formula & space group & system & functional & remark & result & measured \\
\hline
MgB$_{2}$H$_{8}$ & - & two-dimensional structure & PBEsol & - & height between the outermost atoms 5.660 Å; lattice constant a 4.454 Å; mean distance from the B site to its 4 nearest neighbours 1.222 Å & - \\
Hg & P6/mmm & - & PBE & doubtful & volume 30.2 Å³ per atom & Hg (P21/c): volume = 45.13 Å³/atom (diffraction) \\
LN-type zinc metastannate & - & - & HSE06@PBE & - & calculated band gap 3.06 eV & band gap = 3.4 eV \\
Hf6CoBi2 & P-62m & +3% biaxial strain in the (0001) plane, other dimensions held & PBE & - & mean distance to the nearest neighbour 2.886 Å; shortest distance from Hf to its first shell of neighbours 2.613 Å; longest distance from Hf to its first shell of neighbours 3.630 Å & - \\
SnGeSi2O8 & C2 & - & r²SCAN+D3(BJ) & - & calculated smallest direct gap 4.167 eV & - \\
Hf$_{3}$MoC$_{4}$ & No. 166 & - & PET-MAD-S 1.6 (machine-learned potential) & - & lowest optical phonon at the zone centre (negative if imaginary) 88.35 cm⁻¹ & - \\
FeAu4 & R-3m & - & optB88-vdW & - & net magnetic moment 0.60 μB per atom & FeAu4 (alloy, Fm-3m): saturation moment per atom = 0.52 μB (saturation magnetisation at 5 K) \\
Cd$_{2}$STe & No. 186 & - & PET-OMat-S (machine-learned potential) & - & lowest optical phonon at the zone centre (negative if imaginary) 21.04 cm⁻¹ & - \\